Calculated properties

At the HISS+SOC level, Mg3Hg2ZnS6 (space group P3m1) (on the lattice of Cd3Hg2ZnS6) shows a calculated band gap of 1.9 eV.
At the DFT (PBEsol) level, In3Ga2Al2As7 (space group I-4m2) shows a bulk modulus of 64 GPa.
At the DFT (PBEsol) level, MgLaY (space group I4mm) shows a density of states within about 0.4 eV of the Fermi level of 1.173 states/eV per atom.
According to DFT (r2SCAN), HfTaIr4Zn2 (space group P4/mmm, No. 123) has a phonon-limited resistivity at 300 K of 8 μΩ cm.
According to DFT (PBEsol), Ga3AlBP5 (space group R3m) (-0.75% uniaxial strain along [11-20]) has a lowest optical phonon at the zone centre (negative if imaginary) of 59.75 cm⁻¹.
At the EAM (force field) level, AgCu2Al (space group I-4m2, No. 119) shows a lowest optical phonon at the zone centre (negative if imaginary) of 119.9 cm⁻¹.
According to HSE06+D3(BJ), BaSrTeBr2 (space group P2/m, No. 10) has a volume of 37 Å³/atom.
According to DFT (r2SCAN), B3 aluminum phosphide has a lattice constant a of 5.479 Å, a density of 2.341 g/cm³, a mean distance to the nearest neighbour of 2.372 Å, a shortest distance from Al to its first shell of neighbours of 2.372 Å and a longest distance from Al to its first shell of neighbours of 2.372 Å. In experiments on it, a = 5.463 Å (synthesised from stoichiometric elements, X-ray diffraction) and the density is 2.4 g/cm³ (cubic, 300 K).
According to DD-r²SCANH, SrGe2BrCl5 (space group Cm, No. 8) (remark: doubtful: the cells may differ in a second way, such as a distortion that only some of them made, so their differences needn't come from the stated change) has a calculated band gap of 4.5 eV.
At the HISS+SOC level, MgBePb2P2As2 (space group P1, No. 1) shows a hole mass (harmonic mean over directions) of 0.173 m_e.
At the DFT (r2SCAN) level, Rb2SnCd2Te4 (space group C2/m) shows a volume of 37 Å³/atom.
According to DFT (r2SCAN), YLuAl6 (space group P-6m2, No. 187) (remark: doubtful) has a density of states within about 0.2 eV of the Fermi level of 0.302 states/eV per atom.
According to DFT (PBEsol), LiCu2BiS4 (space group I-42m, No. 121) (-0.75% isotropic strain within the (001) plane) has a volume of 20 Å³/atom.
According to SevenNet-0 (machine-learned potential), AgZn2InS4 (space group I-42m) has a lowest optical phonon at the zone centre (negative if imaginary) of 64.13 cm⁻¹.
At the vdW-DF-cx level, K2LuInO4 (space group P2/m, No. 10) shows an energy of formation of -2.3 eV/atom.
According to PET-OMAD-S (machine-learned potential), Cu2Hg2Sc2TeS5 (space group P1, No. 1) has a volume of 23 Å³/atom.
According to HISS, Rb2CuAgZn2Se4 (space group C2/m, No. 12) has a mean electron mass of 0.27 m_e.
At the DFT (PBEsol) level, La3C2 (space group P-3m1, No. 164) shows an elastic constant C33 of 50.52 GPa, an elastic constant C44 of 4.73 GPa, a Drude plasma energy (mean over directions) of 2.457 eV, a Drude plasma energy (in the basal plane) of 2.812 eV, a Drude plasma energy (along c) of 1.514 eV and a resistivity times mean free path, ρλ (mean over directions) of 29.61 10⁻¹⁶ Ω m².
At the PET-OMat-S (machine-learned potential) level, YPdAs (space group P-6m2, No. 187) shows a volume of 20 Å³/atom.
At the PET-MAD-S 1.6 (machine-learned potential) level, WRu2Zn (space group Fm-3m, No. 225) (external pressure of 10 GPa) shows a volume of 14 Å³/atom.
According to optPBE-vdW, platinum digermanide (PtGe2) (space group Pnnm, No. 58) has a density of states within about 0.2 eV of the Fermi level of 0.406 states/eV per atom.
At the DFT (PBEsol) level, CaTaP2 (space group R-3m, No. 166) shows a resistivity times mean free path, ρλ (mean over directions) of 14.34 10⁻¹⁶ Ω m², a resistivity times mean free path, ρλ (in the basal plane) of 11.45 10⁻¹⁶ Ω m², a resistivity times mean free path, ρλ (along c) of 28.89 10⁻¹⁶ Ω m², a Poisson's ratio (Hill average) of 0.247, a longitudinal speed of sound in a polycrystal of 5.510 km/s and a transverse speed of sound in a polycrystal of 3.192 km/s.
According to MS2, BaAg2Al (space group R-3m, No. 166) (fixed BaCu2Al cell) has a density of states within about 0.2 eV of the Fermi level of 0.489 states/eV per atom and a mean Fermi velocity of 6.399 10⁵ m/s.
At the r²SCAN+rVV10 level, VSiGe (space group P3_212, No. 153) (remark: doubtful: it includes the strain energy of another functional's geometry) shows an energy of formation of -0.3 eV/atom.
According to PET-OMat-S (machine-learned potential), γ'-molybdenum monocarbide (fixed MoN cell) has a lowest optical phonon at the zone centre (negative if imaginary) of 128.3 cm⁻¹.
At the hybrid DFT (HSE06) level, MgZn3S4 (space group Pm) shows a calculated band gap of 3.5 eV. Experimentally, Zn0.75Mg0.25S (alloy, P63mc) has a band gap of 3.95 eV (film, 300 K, optical transmission).
According to TPSS, HfZrPtSe6 (space group P3m1) (+2.25% shear strain between [11-20] and [1-100]) (remark: doubtful: the gap is so narrow that the bands may be crossed or inverted) has a calculated band gap of 0.1 eV.
At the SCAN+rVV10 level, B2 MnRh (+2.4% isotropic strain within the (110) plane) shows a density of states within about 0.2 eV of the Fermi level of 0.861 states/eV per atom, a mean Fermi velocity of 3.899 10⁵ m/s, a spin polarisation near the Fermi level of 66.27 %, a largest spin moment on one atom of 3.750 μB, an energy relative to the unstrained cell of 18.89 meV/atom and a mean in-plane stress, positive in tension of 7.962 GPa. As measured, unstrained MnRh (tetragonal CuAu (L1_0) type, P4/mmm) has an ordered moment of 2.3 μB (for Mn, 77 K, neutron diffraction).
At the DFT (r2SCAN) level, Rb3YBr6 (space group R-3) shows a static permittivity of 6.
According to SevenNet-l3i5 (machine-learned potential), Ta2WRu (space group Fm-3m, No. 225) has an energy of formation of -0.3 eV/atom.
According to vdW-DF3-opt2, Ti4SiGe3Te4 (space group I-42m, No. 121) (remark: doubtful: it relaxed to a cell whose proportions differ from the given one's by over 8%) has a volume of 20 Å³/atom.
At the DFT (r2SCAN) level, PbGe2Si2 (space group Imm2, No. 44) (fixed SnGe2Si2 cell) shows a density of states within about 0.2 eV of the Fermi level of 0.037 states/eV per atom.